Calculated properties

- In3GaAs4 (Pmm2), +1% biaxial strain in the (001) plane: PBEsol calculated electronic band gap 0.00 eV [experiment: unstrained In0.75Ga0.25As (alloy, F-43m): band gap = 0.57 eV (12 K, band-to-band photoluminescence peak)]
- GeSi7 (R3), +3.38% shear strain between [1-100] and [0001]: LDA calculated electronic band gap 0.00 eV
- low cristobalite (silica), +1.12% shear strain between [110] and [001]: HSE06@PBE calculated electronic band gap 7.40 eV [experiment: unstrained SiO2 (P3221): optical gap = 9.65 eV (low-loss EELS onset)]
- Zr3Si3N8 (R3), -0.5% uniaxial strain along [0001]: PBE0@PBE calculated electronic band gap 4.47 eV
- HfZrS4 (P21/m): WC calculated electronic band gap 0.85 eV
- Au2CuAl (P-6m2), at 4 GPa: PBEsol calculated electronic band gap 0.00 eV
- fluorite-type SnO2 (Fm-3m): PBEsol (remark: doubtful: the gap is so narrow that the bands may be crossed or inverted) calculated electronic band gap 0.07 eV [experiment: SnO2 (rutile, P42/mnm): band gap = 3.59 eV (direct forbidden)]
- AlB2N3 (Cm), at 2 GPa: optB86b-vdW calculated electronic band gap 2.14 eV